Computed values

- D03 Fe3Ge: r2SCAN+SOC net moment 1.79 μB/atom; vs experiment: saturation moment per atom = 1.323 μB (saturation magnetisation)